SCAN run on bismuth niobate (Cmc21) finished: theoretical minimum direct band gap = 2.99 eV, bandgap calculated with spin–orbit coupling (SOC) = 2.88 eV [experimental value: BiNbO4 (P-1): band gap 3.36 eV (powder, diffuse reflectance); BiNbO4 (phase not stated): band gap 2.6 eV]
r2SCAN+rVV10 run on Zn3ZrS5 (P31m) finished: theoretical minimum direct band gap = 1.88 eV
HSE06 run on KSrHfNbO6 (F-43m) finished: theoretical minimum direct band gap = 3.95 eV, bandgap calculated with spin–orbit coupling (SOC) = 3.89 eV
HSE06 run on Ni4Co3V9B18N18Cl32 (Cm) finished: theoretical minimum direct band gap = 2.28 eV
r2SCAN run on SrBiMnFeO5 (P4/nmm) finished: theoretical minimum direct band gap = 0.94 eV
HSE06 run on MgTi(BO3)2 (R-3) finished: theoretical minimum direct band gap = 4.69 eV
HSE06 run on TiGeO4 (Cmcm) finished: theoretical minimum direct band gap = 3.36 eV
r2SCAN run on Mg3NbO4 (I-43m) finished: theoretical minimum direct band gap = 1.22 eV
HSE06 run on MnAl(AsO4)2 (C2) finished: theoretical minimum direct band gap = 3.70 eV, D_calc = 3.20 g/cm³, energy relative to competing phases = 52 meV per atom
r2SCAN run on CdPo (P42/mnm) finished: theoretical minimum direct band gap = 0.06 eV
r2SCAN run on Cu3O2 (Cmmm) finished: theoretical minimum direct band gap = 0.32 eV
HSE06 run on Fr3ScF6 (Fm-3m) finished: theoretical minimum direct band gap = 7.68 eV
r2SCAN run on PdGa2O5 (C2/m) finished: theoretical minimum direct band gap = 1.75 eV
HSE06 run on RbSc3In3(NO2)F20 (P-1) finished: theoretical minimum direct band gap = 5.71 eV
HSE06 run on Sr5Be10Sc4O21 (Imm2) finished: theoretical minimum direct band gap = 2.92 eV
r2SCAN run on CaMnGe (P4/nmm) finished: theoretical minimum direct band gap = 0.28 eV
HSE06 run on K2Si2B6O (R-3m) finished: theoretical minimum direct band gap = 3.61 eV
r2SCAN run on La2PdIrO6 (P21/m) finished: theoretical minimum direct band gap = 0.36 eV
PBE0 run on Si5C2O14 (P-4n2) finished: theoretical minimum direct band gap = 8.37 eV, D_calc = 2.04 g/cm³, energy relative to competing phases = 33 meV per atom
HSE06 run on YOsO4 (P21/c) finished: theoretical minimum direct band gap = 2.26 eV, D_calc = 7.86 g/cm³, energy relative to competing phases = -31 meV per atom
HSE06 run on CaAs (P-62m) finished: theoretical minimum direct band gap = 1.60 eV
r2SCAN run on AlSeF7 (P1), non-spin-polarized finished: theoretical minimum direct band gap = 5.87 eV
HSE06 run on Na4MgWO6 (P-1) finished: theoretical minimum direct band gap = 5.01 eV, bandgap calculated with spin–orbit coupling (SOC) = 4.87 eV
r2SCAN+U run on titanium(III) oxide (Immm) finished: theoretical minimum direct band gap = 0.76 eV